We ran PBE0 on ordered Sb2S0.5Te2.5 (Pm) (+3% uniaxial strain along [001], other dimensions held) and found that its computed minimum vertical band gap is 1.231 eV.

When KVO2 (P4/mmm) is calculated with PBEsol, the cell parameter a is 3.334 Å, the length of lattice vector c is 4.466 Å, the ρ is 4.081 g/cm3 and the mean nearest-neighbour (NN) spacing is 2.233 Å.

We ran GW (G0W0@PBE) on CsCl-type potassium bromide and found that its computed minimum vertical band gap is 6.814 eV. Experimentally, KBr (Fm-3m) has a band gap of 7.4 eV.

We ran PBE on CaCuP (P63/mmc) (+0.75% biaxial strain in the (0001) plane) and found that its electronic DOS in a window of about ±0.2 eV centered on the Fermi energy is 0.068 states/eV per atom.

We ran PBEsol on SnSi4Ge5 (I-4) and found that its volume is 22.6 Å3/atom.

We ran PBE+D4 on sulfur (Pm-3m) and found that its volume is 16.5 Å3/atom. When S (Fddd) is measured, the volume is 26.15 Å³/atom (293 K, diffraction).

We ran HSE06 on an ultrathin sheet of ordered W0.5Mo0.5Se2 (+2.25% uniaxial strain along a shortest lattice vector, other dimensions held) and found that its conduction band minimum below the vacuum level is 3.66 eV.

When Ba3HfTi2O9 (P4/mmm) (at 15 GPa) is calculated with WC (remark: doubtful), the hole effective mass (harmonic mean over directions) is 1.105 m₀.

We ran PBE0@PBE on CaBiS2F (P4/nmm) (remark: doubtful: the k-points may have missed a band edge, or a crossing of bands) and found that its computed bandgap energy is 1.75 eV.

When KLaZr2O6 (Imm2) is calculated with vdW-DF-C09 (remark: doubtful), the hole effective mass (harmonic mean over directions) is 4.517 m₀.

When EuSi3 (P4/mmm) is calculated with PBEsol, the net spin moment is 0.00 μB per atom.

When Al2TaNbO8 (P2) is calculated with r2SCAN, the computed minimum vertical band gap is 4.028 eV.